Calculated properties

According to PET-OMAD-S+D3(BJ) (machine-learned potential), CB4Cl6O (space group #160) (at a pressure of 1 GPa) has a volume of 18.9 Å³/atom. When CB4Cl6O (R3m) at ambient pressure is measured, the volume is 22.69 Å³/atom (292 K, diffraction).
According to MACE-MPA-0 (machine-learned potential), In2Si2O7 (space group C2/m) has a volume of 12.4 Å³/atom. Measurements on it find a volume of 11.89 Å³/atom (300 K, diffraction).
According to MACE-MPA-0 (machine-learned potential), In7P2As2Sb3 (space group #160) has a volume of 31.4 Å³/atom.
At the PBEsol level, SnSiCo6Ge4 (space group #191) shows a volume of 13.7 Å³/atom.
According to PBEsol, GeSiC (space group Ima2) has a volume of 13.5 Å³/atom.
At the r2SCAN level, LuLi3As2 (space group #164) shows a volume of 16.8 Å³/atom.
According to PBEsol, K2TeI2Br2 (space group #69) has a volume of 37.9 Å³/atom.
According to SevenNet-0 (machine-learned potential), Co4VSc3 (space group #166) has a volume of 14.4 Å³/atom.
According to r2SCAN, AlAu (space group #11) has a volume of 17.1 Å³/atom.
At the rev-vdW-DF2 level, WTa2S4Te2 (space group #156) shows a volume of 21.7 Å³/atom.
At the r2SCAN level, ZnLu2Si (space group #123) shows a volume of 20.0 Å³/atom.
According to PBEsol, Au2SrO2 (space group #141) has a volume of 17.0 Å³/atom.
At the PBEsol level, AlCo2Ta2 (space group #127) shows a volume of 14.1 Å³/atom.
According to MACE-MPA-0 (machine-learned potential), nickelphosphide (Ni3P) has a volume of 11.0 Å³/atom. As measured, it has a volume of 10.98 Å³/atom (diffraction).
At the r2SCAN level, Cu3NiMg2 (space group #166) shows a volume of 13.7 Å³/atom.
At the r2SCAN level, Al5CoNi4 (space group #123) shows a volume of 11.6 Å³/atom.
At the N12 level, ScInSi2 (space group P-3m1) shows a volume of 18.5 Å³/atom.
At the HSE06 level, NbWRu2Ni2 (space group Imm2) shows a volume of 13.6 Å³/atom.
At the PBEsol level, SnPt6W (space group #123) shows a volume of 15.6 Å³/atom.
At the PBEsol level, Pb2CaTe3 (space group #71) shows a volume of 32.9 Å³/atom.
At the r2SCAN+D3(BJ) level, V2Zr3S3Se7 (space group P3m1) shows a volume of 22.4 Å³/atom.
At the PBEsol level, ZnSn4Te5 (space group #79) shows a volume of 29.3 Å³/atom.
At the SevenNet-0 (machine-learned potential) level, Sn2Co (space group #140) (uniaxial strain ∥ [100]: +3%) shows a volume of 18.7 Å³/atom. Measurements on unstrained Sn2Co (I4/mcm) find a volume of 18.42 Å³/atom (diffraction).
At the HSE06 level, ZnBa2O2Cl2 (space group #12) shows a volume of 23.5 Å³/atom.